WC predicts that monoclinic CuGaW₂O₈ (space group C2/c, monoclinic) has a theoretical E_gap of 0.80 eV.
PBE gives trigonal SnGe₃Si₈ (space group P3m1, trigonal) (under uniaxial strain of -1% in the [0001] direction) a ΔE vs. the undeformed cell of 1.116 meV/atom and a uniaxial stress (tension positive) of -1.557 GPa.
PBE gives CdSnSeTe (space group P4/mmm) a mass per unit volume of 6.486 g cm⁻³, an average nearest-neighbor distance ⟨dNN⟩ of 3.011 Å, a unit-cell edge length a of 4.258 Å, a c-axis length of 6.180 Å and an average Cd-site bond length (6 nearest neighbors) of 3.037 Å.
WC gives NiRu (space group P4/mmm) an electronic DOS in a window of about ±0.2 eV centered on the Fermi energy of 1.431 states/eV per atom and a ⟨vF⟩ of 3.576 10⁵ m/s.
PBEsol predicts that hexagonal Ti₃Co₃Ge₂Si (space group P-6, hexagonal) has a total DOS at the Fermi energy of 0.824 states/eV per atom.
PBE gives CoAgCuPd (space group P3m1) an electronic DOS in a window of about ±0.4 eV centered on the Fermi energy of 0.793 states/eV per atom, a spin polarization P close to the Fermi level of -57.67 % and a max. atomic spin moment ms of 1.821 μ_B.
AM05 gives Sc2InGaO6 (space group R3) a me* of 0.44 mₑ.
PBEsol predicts that trigonal BeZn₃Se₄ (space group P3m1, trigonal) has a lowest ω_opt(Γ) (< 0 if imaginary) of 40.93 1/cm, a one-third of the trace of the high-frequency dielectric tensor of 6.883 and an orientationally averaged refractive index in the long-wavelength limit of 2.624.
AM05 gives orthorhombic magnesium fluoride (space group Imma, orthorhombic) (starting space group Imma) (remark: doubtful: it includes the strain energy of another functional's geometry) an E − E(Pa-3) of 33.46 meV/atom.
GFN1-xTB (tight binding) gives monoclinic Al₆P₅As (space group Cm, monoclinic) a lowest ω_opt(Γ) (< 0 if imaginary) of 72.80 1/cm.
r2SCAN gives tetragonal Ta₃VS₁₀ (space group P4mm, tetragonal) a theoretical E_gap of 0.00 eV.
CHGNet 0.3.0 (machine-learned potential) predicts that rhombohedral NaLiNb₂O₆ (space group R3, rhombohedral) ((0001) in-plane biaxial strain of +2%) has a volume of 12.4 A^3/atom.
PET-MAD-S 1.6 (machine-learned potential) gives monoclinic CdHgZn₂Te₄ (space group Cm, monoclinic) (under uniaxial strain of +3% in the [010] direction) a volume of 32.2 A^3/atom.
As measured, KNbO3 (P4mm) has a volume of 12.98 Å³/atom (diffraction). PBEsol gives KNbO3 (space group Pm-3m) a volume of 12.7 A^3/atom.
Stillinger-Weber (force field) predicts that rhombohedral Cd₇S₆Se (space group R3m, rhombohedral) has a volume of 25.2 A^3/atom.
PBEsol gives monoclinic YScAl₄N₆ (space group Cm, monoclinic) a me* of 0.76 mₑ.
PBE0@PBE gives monoclinic gallium(III) telluride (space group Cc, monoclinic) a theoretical minimum direct band gap of 2.006 eV.
PBEsol gives orthorhombic W₃MoGeSi₇ (space group Imm2, orthorhombic) ((001) in-plane biaxial strain of +2.4%) an electronic DOS in a window of about ±0.4 eV centered on the Fermi energy of 0.140 states/eV per atom and a mean in-plane stress (negative in compression) of 11.14 GPa.
PBE predicts that orthorhombic LaTaN₂F₂ (space group Cmc2₁, orthorhombic) (shear strain of +1.12% between the [001] and [010] directions) has a ΔE vs. the undeformed cell of 0.238 meV/atom and a stress in shear of 0.447 GPa.
PBE+D3(BJ) predicts that monoclinic ordered WSe₀.₂₅S₁.₇₅ (space group Cm, monoclinic) ((100) in-plane biaxial strain of -2.4%) has a unit-cell edge length a of 25.25 Å, a b lattice parameter of 3.093 Å, a c-axis length of 5.355 Å, a mass per unit volume of 8.443 g cm⁻³, an average nearest-neighbor distance ⟨dNN⟩ of 2.403 Å and a shortest W–neighbor distance in the first coordination shell of 2.388 Å.
PET-OMat-S (machine-learned potential) predicts that Al2Cu (space group P-3m1) (+1% biaxial strain in the (0001) plane) (remark: without LO-TO splitting) has a highest phonon wavenumber at q = 0 (without LO–TO splitting) of 330 1/cm.
LDA predicts that triclinic CaZrC₄ (space group P-1, triclinic) (biaxially strained by +3.6% in the (001) plane, cell otherwise fixed) (remark: doubtful: it includes the strain energy of another functional's geometry) has a ΔE vs. the undeformed cell of 45.68 meV/atom.
PBE+D3(BJ) gives monoclinic CaCdCl₄ (space group C2/m, monoclinic) a me* of 0.48 mₑ.
r2SCAN predicts that cubic VCoSi (space group F-43m, cubic) ((001) in-plane biaxial strain of +3%) (remark: doubtful) has an ε(0) of 42.0.